Calculated properties

With r2SCAN, we obtain for Fe4AlSi (iron aluminum silicide) (space group P3m1, No. 156) a calculated E_gap of 0.00 eV.
Calculations on Bi2S3 (space group R-3m) with r²SCAN+D4 yield a shear modulus μ of 20 GPa and an E of 50 GPa. Experiment gives Bi2S3 (Pnma) a Young's modulus of 41.5 GPa.
Calculations on ordered spinel Mn3NiLi2O8 with r2SCAN yield a cell volume per atom of 9.6 A^3/atom.
With r2SCAN, we obtain for a (001) slab of BaSrRu4As4 (barium strontium ruthenium arsenide) (space group P4/mmm, No. 123) an E_surf of 0.68 J/m^2.
With r2SCAN, we obtain for RbReO4 (space group I41/a) an EST(h⁺) of 0.73 eV and a hole polaron level above the VBM of 2.16 eV.
Calculations on intermetallic FeCu2Al2 (space group I4/mmm, No. 139) with r2SCAN yield a magnetic moment of 0.00 Bohr magnetons per atom.
Calculations on Mg2SrBa5Si4O16 (space group C2/m, No. 12) with r2SCAN yield a magnetic moment of 0.00 Bohr magnetons per atom.
With r2SCAN, we obtain for the (110) surface of Mn3B (space group P42/n) an E_surf of 2.16 J/m^2.